Calculations on NbW2C2 (R-3m) with r2SCAN yield a formation energy from the elements of -0.27 eV/atom.

With TM, we obtain for SrNi2As2 (P-3m1) a formation energy from the elements of -0.55 eV/atom.

With HISS, we obtain for CoCuAl (I4mm) (-3.6% [110] uniaxial strain, lateral dimensions fixed) a calculated energy gap of 0.00 eV.

With HSE06, we obtain for BaPdZn2 (R-3m) (under biaxial strain of +1.2% in the (0001) plane) a cell volume per atom of 25.2 Å^3/atom.

With HSE06, we obtain for Sr8IrRu3 (Pm-3m) a cell volume per atom of 31.4 Å^3/atom.

With r2SCAN, we obtain for MgGa2HfO6 (R3) a lowest ω_opt(Γ) (< 0 if imaginary) of 144.2 cm-1, a mean electronic dielectric constant ε_∞ of 3.936, a long-wavelength index of refraction (isotropic average) of 1.984 and an optical birefringence (extraordinary minus ordinary) of -0.044.

Calculations on Ga2SeS (P2/m) with r2SCAN+D3(BJ) yield a cell volume per atom of 23.1 Å^3/atom.

With OFR2, we obtain for TaGe (Fdd2) a density of states within about 0.4 eV of the Fermi energy of 0.793 states/eV per atom.

With r2SCAN, we obtain for B2 NiMn (Pm-3m) (-1.6% uniaxial strain along [110]) a net spin moment of 2.39 Bohr magnetons per atom.

With rVV10, we obtain for In3GaSe3S (Cm) (uniaxially strained by +1.5% along [001]) a cell volume per atom of 28.7 Å^3/atom.

Calculations on TaNbP2 (Pmm2) (under biaxial strain of +1.5% in the (010) plane) with LDA yield a density of states within about 0.2 eV of the Fermi energy of 0.117 states/eV per atom, a strain energy of 6.929 meV per atom and a mean biaxial stress (tension positive) of 4.911 GPa.

Calculations on beta-FeB with HSE06 (remark: doubtful; without LO-TO splitting) yield a maximum zone-center phonon frequency (no LO-TO splitting) of 937 cm-1.

Calculations on Ba2CuAgCd2S5 (Cm) with r2SCAN+D4 yield a m_h* (harmonic average over directions) of 0.941 m0 and a mixing energy relative to Ba2Cu2Cd2S5 and Ba2Ag2Cd2S5 in the C2/m structure of 1.038 meV per atom.

Calculations on Sc6Sn2O (Fm-3m) with LDA yield a cell volume per atom of 18.6 Å^3/atom.

With HSEsol, we obtain for Ca2TaN3 (C2/c) a transverse elastic wave velocity in the polycrystal of 3.252 km/s and a Debye temperature from elastic constants of 439.2 K.

Calculations on RbK2NaBr4 (P2/m) (under biaxial strain of +1.5% in the (001) plane) with optPBE-vdW yield a cell volume per atom of 36.2 Å^3/atom.

Calculations on CsRbNaAlH6 (F-43m) (under biaxial strain of +0.5% in the (001) plane) with r2SCAN yield a lowest ω_opt(Γ) (< 0 if imaginary) of 84.93 cm-1, a mean electronic dielectric constant ε_∞ of 3.277, a long-wavelength index of refraction (isotropic average) of 1.810 and an optical birefringence (extraordinary minus ordinary) of -0.003.

With HSE06, we obtain for VTaO5 (C2/c) a ⟨d⟩ from the Ta site to its 6 NNs of 1.975 Å.

Calculations on inverse perovskite Sc3InN with r2SCAN yield a lowest ω_opt(Γ) (< 0 if imaginary) of 153.6 cm-1.

With Stillinger-Weber (force field), we obtain for Zn2Hg2SeTe3 (P3m1) a lowest ω_opt(Γ) (< 0 if imaginary) of 31.49 cm-1.

In experiments on S (Fddd), the volume is 25.52 Å³/atom (diffraction). Calculations on S (Cmme) with LDA yield a cell volume per atom of 22.0 Å^3/atom.

Calculations on Sc6InAlN8 (R3m) with PBEsol yield a lowest ω_opt(Γ) (< 0 if imaginary) of 73.82 cm-1.

With PBEsol, we obtain for Ag2PbTiS2Se2 (C2) a ⟨d⟩ from the Ti site to its 4 NNs of 2.340 Å.

With RPA@PBEsol, we obtain for CoSF (P3m1) (remark: doubtful: it includes the strain energy of another functional's geometry) a formation energy from the elements of -1.05 eV/atom.